Simulation summary

Task: estimate the r²SCAN result for Bi5As4Te [Immm].
Answer: unit-cell edge length a 4.170 angstrom, cell parameter along the b axis 6.069 angstrom, lattice constant c 22.41 angstrom, ρ 8.620 g/cm3, ⟨dNN⟩ 2.937 angstrom and shortest Te–X distance (X in the first shell) 3.035 angstrom

Q: What does MACE-MPA-0 (machine-learned potential) give for L12 FePt3 [Pm-3m] (+1.6% uniaxial strain along [111], other dimensions held) (remark: not the ground state)?
A: The energy relative to the unstrained structure is 4.618 meV per atom and the uniaxial stress σ (positive in tension) is 6.014 GPa.

Q: What does PET-OMat-S (machine-learned potential) give for intermetallic NaCaTlSn [F-43m] (remark: without LO-TO splitting)?
A: The highest Γ-point phonon frequency is 154 1/cm.

Q: What does PBEsol+U give for Cd5MgSTe5 [Pmm2]?
A: The directional harmonic mean hole mass ⟨1/mh*⟩⁻¹ is 0.193 m₀.

Q: What does r²SCAN give for CuSiP2 [I-42d]?
A: The ρ is 3.597 g/cm3, the ⟨dNN⟩ is 2.256 angstrom, the unit-cell edge length a is 5.259 angstrom, the lattice constant c is 10.26 angstrom and the ⟨d⟩ from the Cu site to its 4 NNs is 2.254 angstrom.

Q: What does LDA give for intermetallic NbCo2Ir [Fm-3m]?
A: The enthalpy of formation is -0.05 eV/atom.

Task: estimate the r²SCAN+rVV10 result for Al5PSb4 [R3m] (+1.5% biaxial strain in the (0001) plane, other dimensions held).
Answer: directional harmonic mean hole mass ⟨1/mh*⟩⁻¹ 0.219 m₀

Task: estimate the optB86b-vdW result for nevskite (BiSe) (remark: doubtful: it includes the strain energy of another functional's geometry).
Answer: enthalpy of formation -0.33 eV/atom
In the lab, it shows a formation enthalpy of -48.1 kJ/mol (298.15 K, direct synthesis calorimetry).

Task: estimate the HSE result for ScGaB2O6 [R-3].
Answer: theoretical energy band gap 6.51 eV

Task: estimate the GFN1-xTB (tight binding) result for B4N2PSb [Cm] (-3% biaxial strain in the (100) plane).
Answer: electronic DOS in a window of about ±0.2 eV centered on the Fermi energy 0.088 states/eV per atom, energy relative to the unstrained structure 24.41 meV per atom and mean in-plane stress (negative in compression) -12.53 GPa

Task: estimate the r²SCAN+D3(BJ) result for rhombohedral S (+2.25% biaxial strain in the (0001) plane).
Answer: mean atomic volume 23.9 Å³ per atom
Experimentally, unstrained S (R-3) has a volume of 23.56 Å³/atom (183 K, diffraction).

Q: What does MACE-MPA-0 (machine-learned potential) give for copper thallium oxide (CuTlO2) [P-4m2]?
A: The modulus of rigidity (Hill average) is 18.50 GPa, the polycrystalline Young's modulus (Hill) is 51.77 GPa, the elastic constant C11 is 146.6 GPa, the elastic constant C12 is 88.49 GPa, the elastic constant C13 is 81.37 GPa and the elastic constant C33 is 75.45 GPa.

Q: What does HSE give for MgGeN2 [R-3m]?
A: The theoretical lowest direct band-gap energy E_dir is 4.356 eV.
Experimentally, MgGeN2 (Pna21) has a band gap of 4.28 eV (film, optical transmittance).

Q: What does MN15-L give for Fe3Pt2Ni5 [P4/mmm]?
A: The total magnetic moment per atom is 1.34 Bohr magnetons per atom.

Q: What does r²SCAN give for yttrium scandium aluminum nitride (Y2ScAlN4) [C2/m]?
A: The directional harmonic mean hole mass ⟨1/mh*⟩⁻¹ is 0.440 m₀, the modulus of rigidity (Hill average) is 113.1 GPa, the polycrystalline Young's modulus (Hill) is 283.0 GPa, the VRH Poisson's ratio is 0.251 and the longitudinal wave speed cL in a polycrystal is 8.116 km s⁻¹.

Task: estimate the HSE06+D3(BJ) result for tin oxide (SnO) [Pmn21].
Answer: theoretical lowest direct band-gap energy E_dir 2.760 eV
Experimentally, SnO (P4/nmm) has a smallest direct gap of 2.27 eV.